First-principles data

| Formula | Space group | Theory | Lattice constant a [Å] | Lattice constant b [Å] | Lattice constant c [Å] | Cell angle β [degrees] | experiment |
|---|---|---|---|---|---|---|---|
| monoclinic bismuth manganite (BiMnO3) | C2/c, No. 15 | PBE | 9.638 | 5.614 | 9.784 | 109.23 | a = 9.552, b = 5.627, c = 9.878 Å (single crystal, 300 K, single-crystal X-ray diffraction, on the paper's own axes) |